Calculated properties

Compound, Space group, observed, Functional, Result
Sr2PtSn3, Fmmm, -, r2SCAN, mean Bader basin volume V_Bader of Sr 21.0 Å³; mean Bader basin volume V_Bader of Pt 34.2 Å³; mean Bader basin volume V_Bader of Sn 34.5 Å³
CmPoCl, Pnma, -, r2SCAN+rVV10, electron effective mass m_e* along the b direction 0.64 m_0; electron effective mass m_e* along the a direction 0.72 m_0; electron effective mass m_e* along the c direction 0.88 m_0
La3AlGe, C2/m, -, r2SCAN, La 5d contribution to N(E_F) in states per eV per La atom 0.59; La 4f contribution to N(E_F) in states per eV per La atom 0.056; Al 3p contribution to N(E_F) in states per eV per Al atom 0.19; Ge 4s contribution to N(E_F) in states per eV per Ge atom 0.009; Ge 4p contribution to N(E_F) in states per eV per Ge atom 0.16
CuAgSn, F-43m, -, r2SCAN, N(E_F) 0.34 per eV per atom
SrLaCuGaO5, Cm, -, r2SCAN, single-crystal elastic constant C11 208 GPa; single-crystal elastic constant C12 93.0 GPa; single-crystal elastic constant C13 60.9 GPa; single-crystal elastic constant C22 207 GPa; single-crystal elastic constant C23 93.1 GPa; single-crystal elastic constant C33 204 GPa
ErAgGe, P-62m, -, r2SCAN, first-neighbor distance r(Ag–Ge) 2.69 angstrom; first-neighbor distance r(Er–Ge) 2.94 angstrom
HfPd9Sn2, P4/mmm, -, r2SCAN, CIE 1976 lightness 83; CIELAB a* -4; CIELAB b* 1; chroma C* 4
Sr2Pd5Si4, Cmce, -, r2SCAN, ω_p 2.89 eV; root-mean-square Fermi velocity 4.10 ×10⁵ m/s; resistivity–mean free path product (ρλ) 25.6 ×10⁻¹⁶ Ω m²; minimum plasma energy ħω_p 2.33 eV; maximum plasma frequency 3.69 eV; product of resistivity and electron mean free path along the most favourable axis 17.2 ×10⁻¹⁶ Ω m²
I-copper tungsten sulfide, I-42m, "optical gap = 2.1 eV (roughly, at an unstated temperature, by diffuse reflectance, on a powder)", HSE06, calculated energy gap 2.3 eV
Rb3AuS2, R-3c, -, r2SCAN+rVV10, hole eff. mass (ab plane) 7.2 m_0; m_h* along c 9.2 m_0
ZrTiO4, P1, -, r2SCAN, effective mass of holes at 18° to the b-axis 2.2 m_0; valence-band hole effective mass at an angle of 12° to a 3.6 m_0; m* of holes at 15° from the normal to (001) 9.6 m_0
MgPtGe2, Cmcm, -, r2SCAN, Ge quadrupolar coupling constant C_Q (absolute value) 23.7 MHz; maximum germanium nuclear quadrupole resonance (NQR) frequency 3.94 MHz
CH7N3O4S, P2_1/c, -, r2SCAN+rVV10, DOS effective mass m_d* of the conduction band 4.9 m_0; effective density of states in the conduction band at 300 K 2.7e+20 cm^-3; energy difference between the first and second conduction bands 0.00 eV; hole effective mass 16 m_0; valence-band density-of-states effective mass 17 m_0; VB effective density of states at 300 K 1.8e+21 cm^-3
ZnInF5·7H2O, P-1, -, r2SCAN+rVV10, formation energy relative to the convex hull 0.0 meV per atom; cohesive energy E_c 3.70 eV atom⁻¹; D_calc 2.68 g/cm³
Fr4TiSe4, I-42m, -, r2SCAN+rVV10, first-neighbor distance r(Ti–Se) 2.40 angstrom; first-neighbor distance r(Fr–Se) 3.70 angstrom
La2CoFeO6, R-3, -, GW (G₀W₀@r2SCAN), calculated direct gap E_g^dir 1.99 eV; calculated SOC-corrected band gap 1.91 eV; energy separation between the spin-up and spin-down valence band maxima 0.20 eV; magnitude of the conduction-band-edge exchange splitting 0.44 eV; QP renormalization factor Z_VBM 0.65; renormalisation factor Z at the conduction-band minimum 0.66
KNaBr2, R-3m, -, r2SCAN+rVV10, hole eff. mass (ab plane) 3.2 m_0; m_h* along c 3.1 m_0
K3Ce(PO4)2, P2_1/m, -, r2SCAN+U, single-crystal elastic constant C46 -0.7 GPa
LaBSe3, P2_1/c, -, r2SCAN shifted to the HSE06 gap, n at 589 nm along the indicatrix axis 42° from the crystallographic c axis 2.79; refractive index n_b at 589 nm 3.20; real part of the refractive index at 589 nm with the electric field 16° off the a axis 3.62
MgPt2Si, Cmcm, -, r2SCAN, ω_p 5.22 eV; root-mean-square Fermi velocity 8.58 ×10⁵ m/s; resistivity–mean free path product (ρλ) 16.2 ×10⁻¹⁶ Ω m²; minimum plasma energy ħω_p 4.09 eV; maximum plasma frequency 6.08 eV; product of resistivity and electron mean free path along the most favourable axis 12.2 ×10⁻¹⁶ Ω m²
Hg3PaS2Cl6, C2/m, -, r2SCAN+rVV10, mean Bader basin volume V_Bader of Hg 24.8 Å³; mean Bader basin volume V_Bader of Pa 19.1 Å³; mean Bader basin volume V_Bader of S 25.4 Å³; mean Bader basin volume V_Bader of Cl 30.5 Å³
Na2CeYF8, I-4m2, -, r2SCAN+U, ⟨q_Bader⟩(Na) 0.91 e; ⟨q_Bader⟩(Ce) 2.35 e; ⟨q_Bader⟩(Y) 2.41 e; ⟨q_Bader⟩(F) -0.82 e
BaAu6Bi2, Immm, -, r2SCAN+rVV10, volume per atom 25 Å³/atom
Sr3CaMn3TiO12, Pma2, -, r2SCAN+U, DOS effective mass m_d* of the conduction band 1.2 m_0; effective density of states in the conduction band at 300 K 3.2e+19 cm^-3; gap to the next-higher conduction band in the same spin channel 0.05 eV; hole effective mass 1.8 m_0; valence-band density-of-states effective mass 4.4 m_0; VB effective density of states at 300 K 2.3e+20 cm^-3